Simulation summary

Au1 In1 Ni1 [P63/mmc] by SevenNet-0 (machine-learned potential) → volume per atom 16.5 Å³/atom
Pt5SSe5Te4 [P3m1], -1% biaxial strain in the (0001) plane by PBE+D3(BJ) → volume per atom 21.0 Å³/atom
Ru4Mn3 [R3], at 10 GPa by CHGNet 0.3.0 (machine-learned potential) → volume per atom 12.3 Å³/atom
O4 P1 Sc1 [I-4] by DFT-PBEsol → volume per atom 21.7 Å³/atom; vs measured: O4 P1 Sc1 (I41/amd): volume 10.50 Å³/atom (diffraction)
Ge1 N4 Si1 Sn1 [Pm], biaxial ε∥ = -0.5%, (100) plane by DFT-PBE → volume per atom 13.0 Å³/atom
TlSe-type TlInTe2 [I4/mcm] by CHGNet 0.3.0 (machine-learned potential) → volume per atom 36.0 Å³/atom; vs measured: volume 32.28 Å³/atom (diffraction)
C3 N1 Nb4 [Pm-3m] by PET-MAD-S 1.6 (machine-learned potential) → volume per atom 11.3 Å³/atom
In3 P2 Sb1 [Cc] by DFT-PBE → volume per atom 29.4 Å³/atom
Hf2 Sc1 Zr1 [Pmm2] by PET-OMat-S (machine-learned potential) → volume per atom 22.9 Å³/atom
Mo1 Si2 [P6/mmm] by PBE+D2 → volume per atom 13.7 Å³/atom; vs measured: Mo1 Si2 (I4/mmm): volume 13.42 Å³/atom (diffraction)
Ba1 Hf3 O6 [P4/mmm] by MACE-MPA-0 (machine-learned potential) → volume per atom 14.3 Å³/atom
lautite (CuAsS) [Pnma] by DFT (r2SCAN) → volume per atom 19.3 Å³/atom; vs measured: volume 19.37 Å³/atom (diffraction)